Relaxed structures from a DFT study of Co on Ti's site in Pb2ZrTiO6 (R3m)

They can include metastable forms and reference structures, such as a clean host or a free molecule. Learned potentials proposed many of the starting structures, and made any amorphous part.

A periodic cell (CoO36Pb12Ti5Zr6, charge +1, net moment 2 μB), relaxed in DD-RSH-CAM with forces of up to 0.14 eV/Å left:
60
Lattice="5.7339 -6.621 -4.7477 -2.867 8.2762 -4.7477 5.7339 6.621 4.7477" pbc="T T T"
O 4.155 2.412 -7.591
Co 2.756 1.611 -6.421
O 5.704 -1.65 -5.318
O 4.279 0.869 -5.261
O 2.762 3.311 -5.281
O 1.445 5.787 -5.342
O 4.317 5.764 -5.309
O 7.154 5.773 -5.345
Pb 2.936 -1.688 -4.691
Pb 0.022 3.324 -4.679
Pb 5.81 3.348 -4.696
Zr 8.628 4.96 -3.889
Zr 5.861 -0.004 -3.827
Zr 2.893 5.057 -3.83
O 4.267 -0.869 -2.902
O 5.732 1.745 -2.856
O 4.328 4.044 -2.901
O 7.037 4.107 -2.912
O 1.303 4.184 -2.868
O 8.509 6.69 -2.938
O 7.185 9.036 -2.922
O 1.476 9.064 -2.894
O 4.167 9.083 -2.869
O 7.251 -0.961 -2.829
O 2.781 6.75 -2.833
Pb 5.754 -3.117 -2.436
Pb 2.98 1.642 -2.402
Pb 8.764 1.684 -2.409
Pb 0.176 6.57 -2.425
Pb 5.852 6.617 -2.406
Ti 2.844 -1.666 -1.482
Ti 8.612 -1.64 -1.476
Ti 0.044 3.326 -1.466
Ti 5.76 3.293 -1.485
Ti 2.907 8.288 -1.473
O 2.879 -0.02 -0.584
O 8.626 -0.012 -0.585
O 1.417 2.498 -0.567
O 4.314 2.464 -0.576
O 7.155 2.509 -0.573
O 10.041 2.493 -0.588
O 5.678 4.946 -0.579
O 7.145 7.41 -0.613
O 1.397 7.469 -0.57
O 2.791 9.934 -0.584
O 4.331 12.385 -0.574
O 4.262 7.492 -0.541
Pb 11.416 0.008 -0.02
Pb 5.667 0.109 0.013
Pb 3.023 4.904 0.005
Zr 2.792 1.623 0.914
Zr 8.571 1.662 0.885
Zr 5.798 6.625 0.876
O 8.632 3.434 1.835
O 4.358 10.655 1.849
O 2.909 3.39 1.856
O 7.279 5.736 1.874
O 4.236 5.753 1.866
O 5.734 8.38 1.869
Pb 5.649 3.283 2.323

A periodic cell (CoO36Pb12Ti5Zr6, net moment 1 μB), relaxed in DD-RSH-CAM with forces of up to 0.14 eV/Å left:
60
Lattice="5.7339 -6.621 -4.7477 -2.867 8.2762 -4.7477 5.7339 6.621 4.7477" pbc="T T T"
O 4.223 2.347 -7.585
Co 2.869 1.576 -6.393
O 5.727 -1.689 -5.336
O 4.277 0.751 -5.338
O 2.868 3.349 -5.284
O 1.436 5.816 -5.312
O 4.302 5.779 -5.322
O 7.146 5.773 -5.343
Pb 2.877 -1.553 -4.748
Pb 0.002 3.319 -4.697
Pb 5.714 3.338 -4.683
Zr 5.717 0.046 -3.904
Zr 8.599 4.895 -3.9
Zr 2.871 5.084 -3.8
O 8.616 6.631 -2.966
O 4.254 -0.927 -2.872
O 7.197 -0.921 -2.885
O 5.682 1.746 -2.881
O 7.062 4.043 -2.898
O 1.387 4.059 -2.89
O 4.346 4.071 -2.868
O 7.222 8.942 -2.86
O 1.51 9.086 -2.891
O 4.231 9.079 -2.899
O 2.863 6.776 -2.823
Pb 5.711 -3.042 -2.42
Pb 8.654 1.615 -2.375
Pb 2.9 1.771 -2.404
Pb -0.122 6.68 -2.393
Pb 5.849 6.76 -2.393
Ti 8.617 -1.669 -1.482
Ti 2.859 -1.632 -1.474
Ti 0.018 3.309 -1.475
Ti 5.747 3.332 -1.466
Ti 2.87 8.254 -1.482
O 2.837 -0.015 -0.563
O 8.619 -0.022 -0.596
O 7.14 2.443 -0.573
O 1.425 2.483 -0.569
O 4.309 2.459 -0.569
O 10.05 2.455 -0.586
O 5.739 4.927 -0.555
O 7.197 7.393 -0.593
O 1.447 7.475 -0.55
O 4.307 7.487 -0.569
O 2.876 9.938 -0.619
O 4.314 12.395 -0.594
Pb 5.74 0.155 0.012
Pb 2.874 4.978 0.039
Pb 2.873 14.838 0.001
Zr 2.829 1.652 0.91
Zr 8.647 1.684 0.902
Zr 5.768 6.63 0.875
O 4.4 10.672 1.836
O 2.854 3.413 1.858
O 8.612 3.394 1.878
O 7.267 5.731 1.87
O 4.203 5.766 1.855
O 5.738 8.366 1.864
Pb 5.781 3.278 2.326

A periodic cell (CoO36Pb12Ti5Zr6, net moment 5 μB), relaxed in DD-RSH-CAM:
60
Lattice="5.7339 -6.621 -4.7477 -2.867 8.2762 -4.7477 5.7339 6.621 4.7477" pbc="T T T"
O 4.23 2.348 -7.611
Co 2.837 1.573 -6.346
O 5.751 -1.712 -5.308
O 4.338 0.73 -5.293
O 1.444 5.752 -5.321
O 4.309 5.793 -5.324
O 7.15 5.786 -5.33
O 2.84 3.224 -5.243
Pb 2.898 -1.533 -4.747
Pb 0.008 3.314 -4.708
Pb 5.737 3.37 -4.72
Pb 8.584 8.281 -4.721
Zr 5.734 0.072 -3.889
Zr 8.602 4.926 -3.878
Zr 2.842 5.082 -3.824
O 4.296 -0.96 -2.862
O 7.199 -0.971 -2.878
O 5.748 1.752 -2.861
O 4.316 4.022 -2.937
O 1.369 4.067 -2.866
O 7.055 4.086 -2.891
O 8.625 6.654 -2.916
O 7.194 8.99 -2.899
O 1.51 9.065 -2.879
O 4.214 9.087 -2.899
O 2.88 6.757 -2.835
Pb 5.771 -2.965 -2.468
Pb 8.664 1.633 -2.38
Pb 2.865 1.773 -2.385
Pb -0.116 6.682 -2.38
Pb 5.792 6.746 -2.405
Ti 8.62 -1.651 -1.482
Ti 2.854 -1.647 -1.48
Ti 0.012 3.327 -1.482
Ti 5.748 3.326 -1.484
Ti 2.872 8.263 -1.479
O 2.881 -0.033 -0.572
O 8.595 -0.009 -0.608
O 1.43 2.455 -0.583
O 4.303 2.46 -0.59
O 7.133 2.472 -0.577
O 10.047 2.46 -0.592
O 5.688 4.934 -0.575
O 7.178 7.355 -0.612
O 4.316 7.488 -0.584
O 2.862 9.936 -0.6
O 4.318 12.401 -0.584
O 1.477 7.454 -0.543
Pb 5.743 0.151 0.004
Pb 2.887 4.962 0.025
Zr 2.84 1.64 0.905
Zr 8.623 1.713 0.893
Zr 5.756 6.615 0.875
O 5.734 8.362 1.844
O 2.864 3.394 1.86
O 8.578 3.414 1.883
O 4.197 5.764 1.856
O 7.279 5.751 1.869
O 4.39 10.693 1.868
Pb 5.769 3.278 2.345

A periodic cell (CoO36Pb12Ti5Zr6, charge -1, net moment 4 μB), relaxed in DD-RSH-CAM with forces of up to 0.13 eV/Å left:
60
Lattice="5.7339 -6.621 -4.7477 -2.867 8.2762 -4.7477 5.7339 6.621 4.7477" pbc="T T T"
Pb 2.892 1.662 -9.446
O 4.269 2.385 -7.648
Co 2.868 1.729 -6.267
O 5.76 -1.702 -5.322
O 4.314 0.712 -5.299
O 2.88 3.315 -5.331
O 1.434 5.794 -5.318
O 4.309 5.778 -5.332
O 7.155 5.797 -5.318
Pb 2.845 -1.387 -4.807
Pb 0.023 3.339 -4.721
Pb 5.688 3.31 -4.713
Zr 5.725 0.001 -3.868
Zr 8.59 4.945 -3.874
Zr 2.868 4.997 -3.856
O 4.214 -0.916 -2.874
O 7.234 -0.915 -2.886
O 5.739 1.732 -2.899
O 1.385 4.033 -2.886
O 4.354 4.028 -2.883
O 7.074 4.071 -2.873
O 2.884 6.723 -2.874
O 8.624 6.686 -2.882
O 1.53 9.044 -2.886
O 4.238 9.048 -2.909
O 7.189 8.984 -2.898
Pb 5.777 -3.253 -2.365
Pb 8.59 1.635 -2.384
Pb 2.868 1.789 -2.412
Pb -0.14 6.706 -2.397
Pb 5.825 6.821 -2.408
Ti 8.632 -1.658 -1.495
Ti 2.888 -1.625 -1.498
Ti -0.008 3.32 -1.48
Ti 5.744 3.347 -1.481
Ti 2.855 8.263 -1.487
O 2.866 -0.027 -0.576
O 8.579 -0.022 -0.611
O 7.141 2.447 -0.587
O 1.43 2.471 -0.594
O 4.299 2.462 -0.598
O 10.048 2.456 -0.585
O 1.465 7.454 -0.56
O 4.292 7.46 -0.582
O 2.89 9.926 -0.59
O 4.305 12.416 -0.57
O 5.707 4.904 -0.542
O 7.151 7.335 -0.548
Pb 5.782 0.046 0.022
Pb 2.853 4.972 0.021
Zr 2.899 1.658 0.875
Zr 8.618 1.733 0.874
Zr 5.728 6.637 0.882
O 2.846 3.397 1.855
O 8.55 3.378 1.93
O 4.188 5.739 1.866
O 7.229 5.722 1.875
O 5.709 8.37 1.858
O 4.396 10.721 1.866
Pb 5.858 3.341 2.348

A periodic cell (CoO36Pb12Ti5Zr6, charge -2, net moment 3 μB), relaxed in DD-RSH-CAM with forces of up to 0.13 eV/Å left:
60
Lattice="5.7339 -6.621 -4.7477 -2.867 8.2762 -4.7477 5.7339 6.621 4.7477" pbc="T T T"
Pb 2.875 1.625 -9.415
O 4.214 2.531 -7.678
Pb 2.986 4.781 -7.107
Co 2.877 1.652 -6.253
O 5.808 -1.701 -5.315
O 4.37 0.643 -5.271
O 2.78 3.461 -5.266
O 4.294 5.807 -5.322
O 7.143 5.772 -5.346
O 1.362 5.847 -5.248
Pb 2.813 -1.389 -4.775
Pb 0.196 3.333 -4.753
Pb 5.738 3.225 -4.704
Pb 2.903 8.274 -4.703
Zr 8.622 4.889 -3.89
Zr 5.717 -0.051 -3.846
Zr 2.911 4.983 -3.837
O 8.612 6.643 -2.959
O 7.29 -0.871 -2.887
O 5.739 1.712 -2.905
O 4.386 4.042 -2.866
O 7.077 4.032 -2.89
O 1.372 4.078 -2.878
O 2.872 6.752 -2.868
O 7.132 9.006 -2.935
O 1.527 9.051 -2.887
O 4.239 9.05 -2.916
O 4.179 -0.88 -2.846
Pb 8.558 1.591 -2.387
Pb 2.908 1.678 -2.376
Pb -0.148 6.552 -2.356
Pb 5.853 6.892 -2.423
Ti 2.903 -1.671 -1.484
Ti 8.611 -1.662 -1.493
Ti 0.001 3.284 -1.492
Ti 5.74 3.365 -1.487
Ti 2.843 8.238 -1.485
O 2.838 0.007 -0.595
O 8.579 -0.011 -0.612
O 4.303 2.449 -0.617
O 7.148 2.446 -0.614
O 1.445 2.482 -0.618
O 10.051 2.473 -0.586
O 4.264 7.442 -0.576
O 2.844 9.919 -0.606
O 4.273 12.408 -0.6
O 5.708 4.879 -0.517
O 7.064 7.333 -0.523
O 1.468 7.451 -0.548
Pb 2.841 4.96 0.018
Zr 2.911 1.638 0.863
Zr 8.588 1.758 0.856
Zr 5.705 6.642 0.887
O 2.82 3.401 1.845
O 8.56 3.41 1.928
O 4.191 5.714 1.872
O 7.206 5.74 1.861
O 5.709 8.393 1.867
O 4.416 10.76 1.892
Pb 5.799 3.364 2.361
